In the lab, SiC (R3m) shows a volume of 10.36 Å³/atom (diffraction). We ran PBE+D3(BJ) on 4H-SiC (P6_3mc, #186) and found that its volume is 10.3 Å³/atom. When the gallium aluminum arsenide Ga2AlAs3 (I-4m2, #119) (+1% uniaxial strain along [110]) is calculated with GFN1-xTB (tight binding), the volume is 23.3 Å³/atom. We ran PBEsol on the gallium aluminum nitride GaAl7N8 (P3m1, #156) (on the lattice of InAl7N8) and found that its mean electron effective mass is 0.29 m_e. We ran PBE on C1 N2 Ti3 (P-3m1, #164) (+1% biaxial strain in the (0001) plane) and found that its theoretical band gap is 0.00 eV. We ran MACE-MPA-0 (machine-learned potential) on Ga3SbAs2 (P3m1) and found that its volume is 25.7 Å³/atom. When the iridium nickel germanide Ir5Ni3Ge4 (Pmm2, #25) is calculated with PBEsol, the longest distance from Ni to its first shell of neighbours is 3.106 Å. When Pb2 S1 Se1 (P3m1, #156) is calculated with PBE, the elastic constant C44 is 11.59 GPa. When the indium gallium aluminum selenide In2GaAlSe6 (P-6m2, #187) is calculated with PBEsol, the density is 5.469 g/cm³, the mean distance to the nearest neighbour is 2.565 Å, the lattice constant a is 4.171 Å, the lattice constant c is 16.13 Å and the mean distance from the Se site to its first shell of neighbours is 2.602 Å. We ran PBEsol on Re1 S2 Se2 Ta1 (P3m1, #156) and found that its density of states within about 0.2 eV of the Fermi level is 0.765 states/eV per atom. Experimentally, Si3N4 (amorphous) has a band gap of 5.0 eV (approximate value). We ran HSE06@PBE on willemite-II Si3N4 (I-43d) and found that its theoretical band gap is 5.50 eV. Experiment gives GaP (F-43m) a smallest direct gap of 2.88 eV (0 K, optical absorption). When zinc-blende GaP (F-43m) is calculated with PBEsol, the theoretical smallest direct gap is 1.813 eV. When the vanadium nitride VN (P6_3mc, #186) (+1.5% biaxial strain in the (0001) plane) is calculated with PBE, the strain normal to the (0001) plane is -1.248 %. We ran r2SCAN on Ge4S5TeSe2 (Cm) and found that its density is 4.701 g/cm³, its mean distance to the nearest neighbour is 2.459 Å, its lattice constant a is 12.08 Å, its lattice constant b is 7.196 Å, its lattice constant c is 7.172 Å and its β of the conventional cell is 123.5 °. When Co4 Ge1 Ti1 (P-6m2, #187) is calculated with MACE-MPA-0 (machine-learned potential), the shear modulus (Hill average) is 48.90 GPa, the Young's modulus (Hill average) is 135.6 GPa, the elastic constant C11 is 302.9 GPa, the elastic constant C12 is 170.6 GPa, the elastic constant C13 is 121.6 GPa and the elastic constant C33 is 355.6 GPa. When the lead tin titanium oxide Pb2SnTiO6 (R3m, #160) is calculated with PBE, the formation energy is -1.72 eV/atom. We ran PBEsol on Ga2 N1 P1 (R3m, #160) and found that its formation energy is -0.24 eV/atom. When N2 P1 V6 (P-31m, #162) (+2.25% shear strain between [11-20] and [1-100]) is calculated with PBE, the density of states within about 0.2 eV of the Fermi level is 0.724 states/eV per atom. When the gallium aluminum antimonide GaAlSb2 (P3m1, #156) is calculated with r2SCAN, the density is 4.833 g/cm³, the mean distance to the nearest neighbour is 2.665 Å, the lattice constant a is 4.344 Å, the lattice constant c is 28.62 Å and the mean distance from the Sb site to its 4 nearest neighbours is 2.668 Å. When the molybdenum titanium niobium nitride Mo2TiNbN4 (Pmmm, #47) is calculated with MACE-MPA-0 (machine-learned potential), the formation energy is -0.76 eV/atom. We ran r2SCAN on karelianite (V2O3) (-2% biaxial strain in the (10-10) plane) (remark: doubtful: the cells may be in different spin or electronic states, so their differences needn't come from the stated change) and found that its net magnetic moment is 0.52 μB/atom. When As1 Bi3 Nb2 Ta2 (C2, #5) is calculated with PBE, the density of states within about 0.2 eV of the Fermi level is 0.268 states/eV per atom. When La2NiVO6 (P4/mmm) is calculated with PBEsol, the lattice constant a is 3.821 Å, the lattice constant c is 7.719 Å, the density is 7.125 g/cm³ and the mean distance to the nearest neighbour is 2.055 Å. When Ge1 Mg2 N4 Si1 (Pc, #7) (+0.8% uniaxial strain along [100]) is calculated with PBEsol, the lattice constant a is 5.125 Å, the lattice constant b is 6.534 Å, the lattice constant c is 5.375 Å, the density is 3.789 g/cm³, the mean distance to the nearest neighbour is 1.861 Å and the shortest distance from N to its first shell of neighbours is 1.751 Å. When the indium gallium aluminum phosphide InGaAlP3 (P3m1, #156) is calculated with GFN1-xTB (tight binding), the bulk modulus is 71 GPa.